Calculated properties

1. β-NaFeO2-type ZnGeN2: PBE0@PBE calculated band gap E_g 3.7 eV [measured: band gap 3.4 eV (photoluminescence)]
2. Pb2HfSnO6 (P4/mmm): PBE calculated band gap E_g 2.3 eV
3. 6H-ZnS (P63mc): PBE calculated band gap E_g 2.0 eV [measured: band gap 3.84 eV (6H)]
4. ordered ZnS0.75Te0.25 (P3m1): PBEsol calculated band gap E_g 0.2 eV
5. rocksalt MgS: PBEsol+SOC calculated band gap E_g 2.7 eV
6. AlBNAs (Pmm2), pressurized to 12 GPa: PBEsol calculated band gap E_g 0.0 eV
7. HgBr2 (P4_2/nmc): HSE06@PBE calculated band gap E_g 2.4 eV [measured: HgBr2 (Cmc21): band gap 3.6 eV (diffuse reflectance)]
8. SrPbTi2O6 (P4/mmm), biaxial ε_∥ = +0.75%, (001) plane: PBE calculated band gap E_g 1.9 eV [measured: Pb0.5Sr0.5TiO3 (alloy): optical gap 3.55 eV (film)]